Computed values

Calculations on SnGeSi4 in P3m1 with GGA-PBE yield a C33 of 153.8 GPa, a C44 of 43.55 GPa, a Poisson's ratio νH in the Hill approximation of 0.216, an empirically estimated Vickers hardness of 7.396 GPa, a polycrystalline longitudinal sound velocity of 6.127 km s⁻¹ and a polycrystalline shear wave velocity of 3.687 km s⁻¹.

With GGA-PBEsol, we obtain for ordered Sn0.5Si0.5O2 in I41md a C33 of 569.9 GPa, a Poisson's ratio νH in the Hill approximation of 0.307, a polycrystalline longitudinal sound velocity of 7.685 km s⁻¹, a polycrystalline shear wave velocity of 4.055 km s⁻¹ and a Debye temperature from elastic wave velocities of 625.6 K.

With GGA-PBEsol, we obtain for 4H-silicon a C33 of 202.0 GPa, a C44 of 50.70 GPa, a Poisson's ratio νH in the Hill approximation of 0.233, an empirically estimated Vickers hardness of 9.198 GPa, a polycrystalline longitudinal sound velocity of 8.676 km s⁻¹ and a polycrystalline shear wave velocity of 5.117 km s⁻¹. Experimentally, Si (Fd-3m) has a microindentation hardness of 11.28 GPa, a longitudinal speed of sound of 8.99 km/s (single crystal) and a transverse speed of sound of 5.34 km/s. Experimentally, Si (diamond, Fd-3m) has a Poisson's ratio of 0.22 (single crystal).

Calculations on Nb2TaC3 in P-6m2 with GGA-PBE yield a C33 of 703.2 GPa and a C44 of 52.69 GPa.

Calculations on K3Cl2Br in I4/mmm with GGA-PBE yield a C33 of 37.68 GPa, a C44 of 5.74 GPa, a Poisson's ratio νH in the Hill approximation of 0.274, a polycrystalline longitudinal sound velocity of 3.578 km s⁻¹, a polycrystalline shear wave velocity of 1.998 km s⁻¹ and a Debye temperature from elastic wave velocities of 203.9 K.

With GGA-PBEsol, we obtain for ScBN2 in P4/mmm a C33 of 362.1 GPa and a C44 of 113.6 GPa.

Calculations on wurtzite ZnTe in P63mc with LDA yield a C33 of 99.95 GPa and a C44 of 17.98 GPa.

With r²SCAN, we obtain for ZrHfC2 in P4/mmm a C33 of 495.4 GPa, a C44 of 176.5 GPa, a Poisson's ratio νH in the Hill approximation of 0.195, a polycrystalline longitudinal sound velocity of 7.100 km s⁻¹, a polycrystalline shear wave velocity of 4.371 km s⁻¹ and a Debye temperature from elastic wave velocities of 614.1 K.

Calculations on trigonal tellurium in P3121 with GGA-PBE yield a C33 of 63.08 GPa, a C44 of 28.96 GPa, a Poisson's ratio νH in the Hill approximation of 0.214, a polycrystalline longitudinal sound velocity of 2.581 km s⁻¹, a polycrystalline shear wave velocity of 1.557 km s⁻¹ and a Debye temperature from elastic wave velocities of 156.6 K. Experiment gives Te (P3121) a C33 of 71 GPa (single crystal), a C44 of 31.2 GPa (trigonal, single crystal, constant electric field), a Poisson's ratio of 0.33 (hexagonal), a longitudinal speed of sound of 2.61 km/s (hexagonal, 293 K), a transverse speed of sound of 1.41 km/s (polycrystal, 98% dense, ultrasonic pulse-echo) and a Debye temperature of 153 K (low-temperature value).

With LDA, we obtain for ordered In0.5Ga0.5P in P-4m2 (constrained to the InGaAs2 lattice) a C33 of 82.95 GPa, a C44 of 45.89 GPa, a Poisson's ratio νH in the Hill approximation of 0.163, a polycrystalline longitudinal sound velocity of 4.806 km s⁻¹, a polycrystalline shear wave velocity of 3.049 km s⁻¹ and a Debye temperature from elastic wave velocities of 340.7 K.

With GGA-PBE, we obtain for ordered Sn0.1Si0.9 in I-4m2 a C33 of 138.2 GPa, a C44 of 65.19 GPa and a direction-averaged hole mass mh (harmonic mean) of 0.207 m_e.

With GGA-PBEsol, we obtain for Be3Na2S4 in P-6m2 a C33 of 40.51 GPa, a C44 of 6.32 GPa and a Poisson's ratio νH in the Hill approximation of 0.286.

With PBEsol+D3, we obtain for alpha-silver aluminate a C33 of 522.5 GPa, a C44 of 2.56 GPa and a Poisson's ratio νH in the Hill approximation of 0.376.

Calculations on In2ScAlN4 in P3m1 (on the lattice of In2GaAlN4) with GGA-PBE yield a C33 of 270.3 GPa and a C44 of 41.74 GPa.

With GGA-PBEsol, we obtain for ordered ZnS0.5Te0.5 in P3m1 a C33 of 115.6 GPa, a C44 of 22.59 GPa, a Poisson's ratio νH in the Hill approximation of 0.305, a polycrystalline longitudinal sound velocity of 4.336 km s⁻¹, a polycrystalline shear wave velocity of 2.295 km s⁻¹ and a Debye temperature from elastic wave velocities of 266.8 K.

With r²SCAN, we obtain for ZnCdK2Sb2 in P-6m2 a C33 of 25.68 GPa, a C44 of 11.73 GPa, a Poisson's ratio νH in the Hill approximation of 0.219, a polycrystalline longitudinal sound velocity of 3.451 km s⁻¹, a polycrystalline shear wave velocity of 2.069 km s⁻¹ and a Debye temperature from elastic wave velocities of 212.2 K.

With LDA, we obtain for ScSbSe2Te in R3m a C33 of 63.46 GPa and a C44 of 28.71 GPa.

With GGA-PBEsol, we obtain for ordered CdSe0.5Te0.5 in R3m a C33 of 73.91 GPa and a C44 of 12.46 GPa.

Calculations on ordered Cd0.5Mg0.5 in P-6m2 with GGA-PBE yield a C33 of 81.94 GPa, a C44 of 16.71 GPa, a Poisson's ratio νH in the Hill approximation of 0.343, a polycrystalline longitudinal sound velocity of 3.459 km s⁻¹, a polycrystalline shear wave velocity of 1.689 km s⁻¹ and a Debye temperature from elastic wave velocities of 201.2 K.

With GGA-PBEsol, we obtain for InGaAlAs3 in P3m1 a C33 of 130.4 GPa, a C44 of 30.83 GPa, a Poisson's ratio νH in the Hill approximation of 0.270, an empirically estimated Vickers hardness of 5.297 GPa, a polycrystalline longitudinal sound velocity of 4.761 km s⁻¹ and a polycrystalline shear wave velocity of 2.671 km s⁻¹.

Calculations on lutetium oxide (Lu2O3) in P-4m2 with r²SCAN yield a C33 of 239.8 GPa, a C44 of 24.87 GPa, a Poisson's ratio νH in the Hill approximation of 0.330, a polycrystalline longitudinal sound velocity of 4.623 km s⁻¹, a polycrystalline shear wave velocity of 2.331 km s⁻¹ and a Debye temperature from elastic wave velocities of 318.1 K. Measurements on Lu2O3 (Mn2O3 type, Ia-3) find a Poisson's ratio of 0.287 (polycrystal, 293 K, 96% dense, resonance), a longitudinal speed of sound of 5.073 km/s (polycrystal, 293 K, 96% dense, resonance), a transverse speed of sound of 2.772 km/s (polycrystal, 293 K, 96% dense, resonance) and a Debye temperature of 376.1 K (polycrystal, 293 K, from elastic constants, 96% dense).

Calculations on hexagonal gallium nitride with GGA-PBE yield a C33 of 357.0 GPa, a C44 of 89.13 GPa, a Poisson's ratio νH in the Hill approximation of 0.253, an empirically estimated Vickers hardness of 15.71 GPa, a polycrystalline longitudinal sound velocity of 7.290 km s⁻¹ and a polycrystalline shear wave velocity of 4.194 km s⁻¹. As measured, it has a C33 of 379 GPa (wurtzite), a C44 of 101 GPa (wurtzite), a Poisson's ratio of 0.23 (wurtzite), a microindentation hardness of 12 GPa (300 K), a longitudinal speed of sound of 7.799 km/s (single crystal, average of measured single-crystal elastic constants) and a transverse speed of sound of 4.444 km/s (single crystal, average of measured single-crystal elastic constants).

Calculations on MgHfO3 in R32 with GGA-PBE yield a C33 of 237.6 GPa, a C44 of 68.45 GPa, a Poisson's ratio νH in the Hill approximation of 0.292, a polycrystalline longitudinal sound velocity of 5.878 km s⁻¹, a polycrystalline shear wave velocity of 3.183 km s⁻¹ and a Debye temperature from elastic wave velocities of 463.7 K.

With r²SCAN, we obtain for Ga2AlP2Sb in P3m1 a C33 of 156.9 GPa, a C44 of 39.37 GPa, a Poisson's ratio νH in the Hill approximation of 0.247, an empirically estimated Vickers hardness of 6.899 GPa, a polycrystalline longitudinal sound velocity of 5.697 km s⁻¹ and a polycrystalline shear wave velocity of 3.304 km s⁻¹.

With GGA-PBEsol, we obtain for barium aluminum niobate (Ba2AlNbO6) in P4/mmm a C33 of 246.7 GPa and a C44 of 121.2 GPa.

With GGA-PBE, we obtain for barium orthostannate (Ba2SnO4) in I4/mmm a C33 of 177.9 GPa, a C44 of 42.96 GPa, a Poisson's ratio νH in the Hill approximation of 0.272, a polycrystalline longitudinal sound velocity of 5.084 km s⁻¹, a polycrystalline shear wave velocity of 2.845 km s⁻¹ and a Debye temperature from elastic wave velocities of 365.8 K.

With GGA-PBE, we obtain for tin dioxide (SnO2) in R32 a C33 of 76.13 GPa, a C44 of 10.46 GPa, a Poisson's ratio νH in the Hill approximation of 0.391, a polycrystalline longitudinal sound velocity of 3.139 km s⁻¹, a polycrystalline shear wave velocity of 1.330 km s⁻¹ and a Debye temperature from elastic wave velocities of 149.2 K. In experiments on SnO2 (P42/mnm), the Poisson's ratio is 0.29 (298 K), the longitudinal speed of sound is 6.91 km/s (polycrystal, ultrasonic), the transverse speed of sound is 3.809 km/s (single crystal, Voigt-Reuss-Hill average of ultrasonic elastic constants) and the Debye temperature is 570 K.

With optB88-vdW, we obtain for NbNaSe2 in P63/mmc a C33 of 111.1 GPa and a C44 of 41.80 GPa.

Calculations on B2PAs in P-4m2 with PBEsol+D3(BJ) yield a C33 of 318.3 GPa, a C44 of 171.5 GPa, a Poisson's ratio νH in the Hill approximation of 0.149, an empirically estimated Vickers hardness of 22.36 GPa, a polycrystalline longitudinal sound velocity of 9.130 km s⁻¹ and a polycrystalline shear wave velocity of 5.862 km s⁻¹.

Calculations on ordered InSe0.5S0.5 in R3m with LDA yield a C33 of 50.24 GPa, a C44 of 14.96 GPa and a Poisson's ratio νH in the Hill approximation of 0.287.

With GGA-PBEsol, we obtain for MgKCsSe2 in P-4m2 a C33 of 45.34 GPa, a C44 of 6.99 GPa, a Poisson's ratio νH in the Hill approximation of 0.345, a polycrystalline longitudinal sound velocity of 3.247 km s⁻¹, a polycrystalline shear wave velocity of 1.580 km s⁻¹ and a Debye temperature from elastic wave velocities of 163.9 K.

With PBE+D3(BJ), we obtain for ordered In0.5Ga0.5S in R3m (constrained to the InGaSe2 lattice) a C33 of 6.76 GPa and a C44 of 6.11 GPa.